Computed values

* hexagonal SrAgSb [P-6m2]: TM volume 28.3 Å³ per atom [experimental value: SrAgSb (P63/mmc): volume 27.93 Å³/atom (diffraction)]
* tetragonal Mg₂Lu₂Zr [I4/mmm]: DFT-PBEsol volume 24.4 Å³ per atom
* monoclinic NbNiPt [C2/c]: PET-OMat-S (machine-learned potential) volume 14.8 Å³ per atom
* orthorhombic Ag₄Zn₂InGa [Cmmm]: PET-OMat-S (machine-learned potential) volume 17.7 Å³ per atom
* cubic Ti₃Cu [Pm-3n]: DFT-HSE06 volume 15.4 Å³ per atom [experimental value: Ti3Cu (P4/mmm): volume 15.53 Å³/atom (diffraction)]
* Be2Mg2STe3 [P-4m2]: DFT-r2SCAN volume 25.3 Å³ per atom
* rhombohedral ordered Ga₀.₅Al₀.₅N [R3m], +2.4% biaxial strain in the (0001) plane: DFT-r2SCAN volume 11.3 Å³ per atom
* TaN [P-62m]: DFT-r2SCAN volume 11.4 Å³ per atom [experimental value: volume 11.34 Å³/atom (diffraction)]